Computed values

TaW2Ti (space group C2/m) | PBEsol | volume per atom 16.1 Å^3/atom
LaRuP (space group P4/nmm) | GAM | volume per atom 22.0 Å^3/atom
Ti3Fe2Zn (space group P4/mmm, #123), at 7.5 GPa | SevenNet-l3i5 (machine-learned potential) | volume per atom 13.1 Å^3/atom
Co7Al (space group Fm-3m) | PBEsol | volume per atom 10.6 Å^3/atom
Heusler MgNi2In | TM | volume per atom 14.1 Å^3/atom
KNaIn2I2Br2 (space group P2/m, #10) | r²SCAN | volume per atom 37.8 Å^3/atom
Hg2ZnSeTe2 (space group Imm2, #44), at 3 GPa | r2SCAN+rVV10+SOC | volume per atom 28.6 Å^3/atom
half-Heusler HfPtGe | PET-OMAD-S (machine-learned potential) | volume per atom 19.0 Å^3/atom
AuZn5 (space group P-62m), -1% biaxial strain in the (0001) plane | r²SCAN | volume per atom 14.3 Å^3/atom
Mg2SeTe (space group R3m) | PBEsol | volume per atom 29.6 Å^3/atom
L12 CrPd3 (space group Pm-3m, #221), -1% uniaxial strain along [001] | PET-OMat-S (machine-learned potential) | volume per atom 14.8 Å^3/atom
Pb7ZnTe8 (space group Pmmm, #47) | PET-OMAD-S (machine-learned potential) | volume per atom 32.1 Å^3/atom
Cd2SnGeP4 (space group I-4), +2.4% biaxial strain in the (100) plane | OFR2 | volume per atom 24.2 Å^3/atom
NbAgCu4 (space group F-43m, #216) | r²SCAN | volume per atom 13.3 Å^3/atom
B3N2As (space group I-4m2), +2.25% uniaxial strain along [110] | r²SCAN | volume per atom 8.3 Å^3/atom
LaScGe2 (space group Amm2, #38) | MACE-MPA-0 (machine-learned potential) | volume per atom 23.7 Å^3/atom
wurtzite CdO (space group P63mc) | PET-OMAD-S (machine-learned potential) | volume per atom 16.2 Å^3/atom; vs observed: CdO (Fm-3m): volume = 12.95 Å³/atom (diffraction)
InP | PBEsol | volume per atom 25.4 Å^3/atom; vs observed: volume = 25.03 Å³/atom (diffraction)
CsBr2 (space group C2/m) | SG4 | volume per atom 46.3 Å^3/atom
CuBiOTe (space group P4/nmm), +1.5% uniaxial strain along [100] | PET-MAD-S 1.6 (machine-learned potential) | volume per atom 19.7 Å^3/atom
SrZn2SnGe (space group I4mm, #107) | LAK | volume per atom 23.6 Å^3/atom
Sr3AlO (space group Pm-3m) | HSEsol | volume per atom 27.0 Å^3/atom
Mg3Cd2O5 (space group C2/m, #12) | HSE06 | volume per atom 10.9 Å^3/atom
GaAlN2 (space group P4/nmm, #129), at 2.5 GPa | SCAN (remark: doubtful: the cell isn't fully relaxed) | volume per atom 8.7 Å^3/atom